Simulation summary

1. spinel ZFO: HSE06+D3 (remark: without LO-TO splitting) highest-frequency Γ mode without LO–TO splitting 694 cm-1 [expt.: highest zone-centre phonon 647 cm⁻¹ (spinel, 300 K, Raman spectroscopy)]
2. spessartine (Mn3Al2Si3O12): AM05 cell volume per atom 10 Å3/atom [expt.: volume 9.78 Å³/atom (156 K, diffraction)]